When a sheet of Pt2SSe3 is calculated with DFT-PBE, the theoretical smallest direct gap is 1.584 eV.
When demicheleite-(Br) (bismuth sulfobromide) (space group Pnma) ((100) in-plane biaxial strain of +3%) is calculated with HSE06@PBE, the theoretical smallest direct gap is 2.655 eV. Measurements on BiSBr (Pnma) find a smallest direct gap of 2.03 eV (film, photothermal deflection spectroscopy).